{"compound": "Ga1 Lu1 Sn1", "space_group": "Imma", "method": "PBEsol+D3(BJ)", "computed energy gap [eV]": 0.00}
{"compound": "Cu3 Sb1 Se4", "space_group": "R3m", "system": "P = 3 GPa", "experiment": "Cu3 Sb1 Se4 (I-42m) at ambient pressure: volume = 22.59 Å³/atom (diffraction)", "method": "PET-MAD-S 1.6 (machine-learned potential)", "mean atomic volume [Å³/atom]": 21.6}
{"compound": "Bi-I", "system": "strained +4.5% in shear between [0001] and [112̄0]", "method": "DFT (r2SCAN)", "strain energy [meV per atom]": 2.642, "shear component of the stress tensor [GPa]": 0.498}
{"compound": "ordered Cd₀.₅Hg₀.₅S₀.₅Se₀.₅", "space_group": "R3m", "system": "+2.4% [0001] uniaxial strain, lateral dimensions fixed", "method": "DFT (PBEsol)", "remark": "without LO-TO splitting", "highest phonon wavenumber at q = 0 (without LO–TO splitting) [cm⁻¹]": 244}
{"compound": "TaSn2S3Se3", "space_group": "P3m1", "system": "at 0.5 GPa", "method": "optB88-vdW", "mean atomic volume [Å³/atom]": 23.6}
{"compound": "W2TiVO8", "space_group": "Pmmm", "method": "DFT (PBE)", "remark": "doubtful: the cells may be in different spin or electronic states, so their differences needn't come from the stated change", "min. V–1NN distance [Å]": 1.980}
{"compound": "Ge1 S1", "space_group": "R3m", "method": "DFT (PBEsol)", "Voigt–Reuss–Hill shear modulus [GPa]": 40.76, "polycrystalline Young's modulus (Hill) [GPa]": 97.98, "elastic tensor component C11 [GPa]": 131.2, "elastic tensor component C12 [GPa]": 28.37, "elastic tensor component C13 [GPa]": 34.21, "elastic tensor component C33 [GPa]": 63.20}
{"compound": "Fe1 Si1", "space_group": "Fm3̄m", "experiment": "Fe1 Si1 (cubic, P213): density = 6.1 g/cm³ (298 K)", "method": "DFT (PBEsol)", "remark": "not the ground state", "volumetric mass density [g/cm³]": 5.567, "mean nearest-neighbour (NN) spacing [Å]": 2.322, "lattice parameter a [Å]": 4.644, "shortest Fe–X distance (X any atom) [Å]": 2.322}